Simulation summary

According to MGGAC, Ga2Sb4P5As (P3m1) (on the lattice of Ga2Al4P5As) has a density of states within about 0.4 eV of the Fermi level of 0.376 states/eV per atom.
According to DFT-r2SCAN, Al3 Nb2 Ni1 (R-3m) has a density of states within about 0.2 eV of the Fermi level of 0.540 states/eV per atom, a shear modulus (Hill average) of 119.5 GPa, a Young's modulus (Hill average) of 290.3 GPa, an elastic constant C11 of 325.5 GPa, an elastic constant C12 of 72.58 GPa and an elastic constant C13 of 99.94 GPa.
At the evGW0@r2SCAN level, C1 Te2 (Pbcn) shows a calculated smallest direct gap of 2.056 eV.
At the DFT-HSE06 level, Y3Tl (Pm-3m) (+1.5% biaxial strain in the (111) plane, other dimensions held) shows a density of states within about 0.2 eV of the Fermi level of 1.389 states/eV per atom, a mean Fermi velocity of 2.552 10⁵ m/s, an energy relative to the unstrained cell of 3.787 meV/atom and a mean in-plane stress, positive in tension of 1.542 GPa.
Experimentally, Al (Fm-3m) has a volume of 16.41 Å³/atom (diffraction). At the PET-OMat-S (machine-learned potential) level, Al (Fm-3m) shows a volume of 16 Å³ per atom.
According to PET-MAD-S 1.6 (machine-learned potential), As3 Hf1 La1 Sn1 (P21/m) has a formation energy of -0.9 eV per atom.
According to DFT-r2SCAN, Ba1 Ga1 Li2 (R-3m) has a volume of 27 Å³ per atom.
At the PET-OMat-S (machine-learned potential) level, Hf1 Ta3 W4 (P4/mmm) shows a volume of 17 Å³ per atom.
At the optB88-vdW level, C4H10Te (P1) shows a calculated band gap of 2.6 eV.
At the DFT-HSE06 level, Ir7 Pb6 Y4 (Im-3m) (lattice parameters set to Y4Ir7Ge6 values) shows a calculated band gap of 0.0 eV.
According to PET-OMat-S (machine-learned potential), Cu1 Te4 Ti2 (C2/m) has a lowest optical phonon at the zone centre (negative if imaginary) of 53.81 cm⁻¹.
According to DFT-PBEsol, Ag2 Al3 (I4/mmm) (lattice parameters set to Cu2Al3 values) has a density of states within about 0.2 eV of the Fermi level of 0.357 states/eV per atom.
Experimentally, In3 Se4 (phase not stated) has an optical gap of 0.55 eV (approximate, self-doped n-type). According to DFT (LDA), In3 Se4 (R-3m) (under 2 GPa) has a calculated band gap of 0.0 eV.
According to PBEsol+D3(BJ), C1 F1 I3 (Pnma) (lattice parameters set to CBr3F values) has a mean electron effective mass of 0.49 electron masses.
At the SevenNet-0 (machine-learned potential) level, C1 Er2 F2 (P-3m1) (remark: doubtful: it relaxed to a cell whose proportions differ from the given one's by over 8%) shows a volume of 16 Å³ per atom.
According to SevenNet-0 (machine-learned potential), Co2 Cu2 Ni1 (R-3m) has a formation energy of 0.1 eV per atom.
According to DFT-HSE06, Fe1 Zn6 (Fm-3m) (ferromagnetic configuration) has a density of states within about 0.4 eV of the Fermi level of 0.265 states/eV per atom and a largest spin moment on one atom of 2.772 μB.
At the DFT-r2SCAN level, Ge2 O7 Y2 (C2/c) shows a mean distance from the Y site to its 5 nearest neighbours of 2.259 Å.
According to PET-OMat-S (machine-learned potential), Mg1 Mn7 S4 Se4 (P3m1) (remark: not the ground state) has a shear modulus (Hill average) of 16.90 GPa, a Young's modulus (Hill average) of 45.66 GPa, an elastic constant C11 of 73.63 GPa, an elastic constant C12 of 37.62 GPa, an elastic constant C13 of 39.58 GPa and an elastic constant C33 of 80.42 GPa.
At the TM level, As1 Na1 Tl1 (C2/m) shows a density of states within about 0.2 eV of the Fermi level of 0.357 states/eV per atom.
At the GW (G0W0 from HSE06) level, Cs2 Pt4 S5 Se1 (Cm) shows a calculated band gap of 2.5 eV.
At the DFT-PBEsol level, Br6 I1 Rb1 (R-3m) shows a calculated band gap of 0.5 eV.
At the GW (G0W0 from HSE06) level, Na1 S2 Sc1 (R-3m) shows a calculated band gap of 3.6 eV.
At the MACE-MPA-0 (machine-learned potential) level, Ba4YSbO8 (Cmmm) shows a volume of 18 Å³ per atom.
At the DFT-PBEsol level, Cu3 Mo1 Te4 (P-43m) shows a volume of 24 Å³ per atom.
As measured, C10H16N2O2 (P-1) has a volume of 8.25 Å³/atom (150 K, diffraction). According to rVV10, C10H16N2O2 (P-1) has a volume of 8 Å³ per atom.
According to MS0, Se1 Te1 V6 (P-3) (remark: doubtful: it includes the strain energy of another functional's geometry) has an energy relative to the Pm-3 order of -13.66 meV/atom.
According to DFT-HSE06, Sb4 Te3 (R-3m) ([11-20] axis strained uniaxially by -3%) has a volume of 32 Å³ per atom.
According to MACE-MPA-0 (machine-learned potential), Al1 Au1 O2 (Pna21) has a lowest optical phonon at the zone centre (negative if imaginary) of 54.54 cm⁻¹.
According to DFT-HSE06, Cu2 In2 S3 Te1 (C2) (under 1 GPa) has a volume of 23 Å³ per atom.
According to rVV10, C31H19N3 (Cc) (-1.5% (001) biaxial strain) has a lattice constant a of 16.31 Å, a lattice constant b of 13.83 Å, a lattice constant c of 9.314 Å, a density of 1.374 g/cm³, a mean distance to the nearest neighbour of 1.169 Å and a shortest distance from N to its first shell of neighbours of 1.166 Å.
According to vdW-DF-cx, MgZrPdAg (F-43m) has a formation energy of -0.4 eV per atom.